DFT results

Ga3PAs2 (P3m1), +1% biaxial strain in the (0001) plane | GFN1-xTB (tight binding) (remark: without LO-TO splitting) | highest zone-center phonon frequency: 311 cm-1
MoSSe (P-3m1), under biaxial strain of -4.5% in the (0001) plane | GFN1-xTB (tight binding) (remark: doubtful: it relaxed to a cell whose proportions differ from the given one's by over 8%; without LO-TO splitting) | highest zone-center phonon frequency: 387 cm-1; vs lab value: MoSSe (P3m1): highest zone-centre phonon = 442 cm⁻¹ (film, 1 layer, 10 K, Raman)
ordered CaZr0.5Ti0.5O3 (I4/m) | GGA-PBEsol (remark: without LO-TO splitting) | highest zone-center phonon frequency: 821 cm-1
ordered PTa0.5Nb0.5O4 (I-4m2) | MACE-MPA-0 (machine-learned potential) (remark: without LO-TO splitting) | highest zone-center phonon frequency: 967 cm-1
Li2MgPbGe2 (R3m) | PET-OMat-S (machine-learned potential) (remark: without LO-TO splitting) | highest zone-center phonon frequency: 284 cm-1
ZrTe2 (P-3m1), on the lattice of IrTe2 | rVV10 (remark: without LO-TO splitting) | highest zone-center phonon frequency: 231 cm-1
IrPt2Te6 (C2/m) | PET-OMAD-S (machine-learned potential) (remark: without LO-TO splitting) | highest zone-center phonon frequency: 180 cm-1
α-calcium fluoride | GGA-PBEsol (remark: without LO-TO splitting) | highest zone-center phonon frequency: 320 cm-1; vs lab value: highest zone-centre phonon = 320 cm⁻¹ (fluorite, Raman spectroscopy)